First-principles data

With PET-OMAD-S (machine-learned potential), we obtain for Cd2MgSrZn2 in P-3m1 a volume of 23 Å³/atom.

Calculations on HP1-SiS2 in P21/c (+0.8% uniaxial strain along [010]) with HSE06+D3 yield a volume of 24 Å³/atom. In the lab, unstrained SiS2 (I-42d) shows a volume of 21.34 Å³/atom (diffraction).